Simulation summary

Q: What does EAM (force field) give for Co₂Fe₄Pd [I4mm] (-1.6% isotropic strain within the (110) plane)?
A: The cell volume per atom is 11.6 Å^3/atom.

Q: What does PBEsol give for NaAu3GeTe4 [P-43m]?
A: The cell volume per atom is 30.4 Å^3/atom.

Measurements on Po (Pm-3m) find a volume of 37.43 Å³/atom (283 K, diffraction).
Q: What does PBEsol+SOC give for Po [P3221] (remark: doubtful: it relaxed to a cell whose proportions differ from the given one's by over 8%)?
A: The cell volume per atom is 37.2 Å^3/atom.

In the lab, C4H6AuF6N2P (Pa-3) shows a volume of 11.80 Å³/atom (90 K, diffraction).
Q: What does SevenNet-l3i5+D3(BJ) (machine-learned potential) give for C4H6AuF6N2P [Pa-3]?
A: The cell volume per atom is 11.9 Å^3/atom.

Task: estimate the PBEsol result for InN₂Zr₃ [P6₃/mmc] (pressurized to 12 GPa).
Answer: cell volume per atom 14.4 Å^3/atom

Task: estimate the r2SCAN result for Mg3Be2Se4Te [R3m].
Answer: cell volume per atom 23.7 Å^3/atom

Experimentally, TaTe2 (C2/m) has a volume of 26.32 Å³/atom (diffraction).
Task: estimate the LDA result for 1T-TaTe2 [P-3m1].
Answer: cell volume per atom 25.1 Å^3/atom

Task: estimate the SevenNet-0 (machine-learned potential) result for Al₃AuO₆ [P1̄] (pressurized to 6 GPa).
Answer: cell volume per atom 10.0 Å^3/atom

Experiment gives ScSe (Fm-3m) a volume of 20.09 Å³/atom (diffraction).
Q: What does WC give for rock salt scandium monoselenide?
A: The cell volume per atom is 19.7 Å^3/atom.

Q: What does PBEsol give for CrMnIrNi [Pmmm] (remark: not the ground state; doubtful)?
A: The cell volume per atom is 11.5 Å^3/atom.

Task: estimate the HSE06 result for KO₂Ta [P6₃/mmc].
Answer: cell volume per atom 12.5 Å^3/atom

Task: estimate the PBEsol result for Au₃W [Pmmn] (+1.5% axial strain in the [010] direction).
Answer: cell volume per atom 16.6 Å^3/atom